| compound | space group | case | method | V/N [A^3/atom] | lab value |
|---|---|---|---|---|---|
| rhombohedral Sc$_{6}$VO$_{12}$ | R$\bar{3}$ | - | r2SCAN meta-GGA | 11.0 | - |
| orthorhombic La$_{3}$GaO$_{6}$ | Cmc2$_{1}$ | - | r2SCAN meta-GGA | 15.8 | - |
| tetragonal ordered Hg$_{0.2}$Cd$_{0.8}$S | I$\bar{4}$ | - | HSE06+D3 | 24.6 | - |
| YPt3Ge | P4mm | - | r²SCAN+rVV10 | 18.4 | - |
| cubic YHg | Pm$\bar{3}$m | - | r²SCAN+rVV10 | 25.0 | volume = 24.92 Å³/atom (diffraction) |
| tetragonal Ti$_{2}$CoNi | P4/mmm | - | r2SCAN meta-GGA | 13.4 | - |
| monoclinic Ca$_{3}$V$_{2}$O$_{8}$ | C2/m | - | r2SCAN meta-GGA | 12.9 | - |
| hexagonal HfTe | P$\bar{6}$m2 | - | r2SCAN meta-GGA | 23.4 | - |
| orthorhombic Pd$_{2}$B | Pnnm | - | DFT (PBEsol) | 12.4 | volume = 12.47 Å³/atom (diffraction) |
| Nb3Mo3Al2 | Pmm2 | no spin | r2SCAN meta-GGA | 16.2 | - |
| Pr3CuSi3 | Imm2 | - | DFT (PBEsol) | 22.3 | - |
| monoclinic BaCdP | C2/m | - | r2SCAN meta-GGA | 29.6 | - |